fluorite-type CuAl2 by PBEsol => bulk modulus 106 GPa [experimental value: CuAl2 (I4/mcm): bulk modulus 117 GPa (powder, equation of state fit)]
β-cristobalite-type GeO2 (#122) by PBEsol => bulk modulus 27 GPa [experimental value: GeO2 (P42/mnm): bulk modulus 259 GPa (single crystal, ultrasonics)]
wurtzite BeO (#186) by PBEsol => bulk modulus 217 GPa [experimental value: bulk modulus 249 GPa (wurtzite (B4), 300 K, ultrasonic)]
Pt2CuAl (P3m1) by EAM (force field) => bulk modulus 161 GPa
cubic Be4SeS3 (#215) by PET-OMAD-S (machine-learned potential) => bulk modulus 88 GPa
α-LiGaO2 by PBEsol => bulk modulus 133 GPa
trigonal Al3NP2 (#156) by LDA => bulk modulus 107 GPa
cubic Li2AuIn (#216) by PBEsol => bulk modulus 64 GPa
Ag3Pd (Pm-3m) by PBEsol => bulk modulus 137 GPa
tetragonal ZrInN2 (#123) by PBEsol => bulk modulus 200 GPa
1T-SnS2, (0001) plane strained biaxially by +0.5% by PBE+D3(BJ) => bulk modulus 35 GPa [experimental value: unstrained SnS2 (P-3m1): bulk modulus 27.9 GPa]
ε-ZrH2 by PET-OMAD-S (machine-learned potential) => bulk modulus 128 GPa [experimental value: bulk modulus 125 GPa]
MgAgBi (F-43m) by PET-OMAD-S (machine-learned potential) => bulk modulus 53 GPa
wurtzite ZnS (P63mc), +0.8% uniaxial strain along [0001] by PBEsol => bulk modulus 78 GPa [experimental value: unstrained ZnS (P63mc): bulk modulus 76.4 GPa (single crystal)]
hexagonal CsSnAs (#186) by LDA => bulk modulus 31 GPa
half-Heusler MgCuSn by PBEsol => bulk modulus 72 GPa
rhombohedral Cd2STe (#160) by PBEsol => bulk modulus 49 GPa
D022 TaAl3 by PBEsol => bulk modulus 139 GPa
YPtSb (F-43m) by PET-OMAD-S (machine-learned potential) => bulk modulus 105 GPa
CsO (P63/mmc) by PBEsol => bulk modulus 26 GPa
trigonal BaAlGeH (#156) by PBEsol => bulk modulus 51 GPa
zinc-blende GaAs (F-43m) by PET-OMAD-S (machine-learned potential) => bulk modulus 64 GPa [experimental value: bulk modulus 75 GPa (cubic)]
L10 CuPd (P4/mmm) by PET-OMAD-S (machine-learned potential) => bulk modulus 168 GPa
wurtzite GaN (P63mc) by PBEsol => bulk modulus 189 GPa [experimental value: bulk modulus 210 GPa (wurtzite, Brillouin scattering)]
full-Heusler TiNi2Sn, at p = 8 GPa by PET-OMAD-S (machine-learned potential) => bulk modulus 196 GPa
tetragonal ScGaAl2N4 (#111) by MACE-MPA-0 (machine-learned potential) => bulk modulus 174 GPa
tetragonal TaPt2Al (#123) by PBEsol => bulk modulus 233 GPa
InAl2P2As (I-4m2) by PBEsol => bulk modulus 75 GPa
orthorhombic InGaAlAs3 (#44) by PBEsol => bulk modulus 65 GPa
cubic AlIn3 (#221) by PBEsol => bulk modulus 49 GPa
cubic SrCl2 by LDA => bulk modulus 44 GPa [experimental value: bulk modulus 33.5 GPa (fluorite, 300 K, adiabatic, from single-crystal constants, pulse ultrasonic elastic constants)]
hexagonal Ti2RuC (#194) by PBEsol => bulk modulus 222 GPa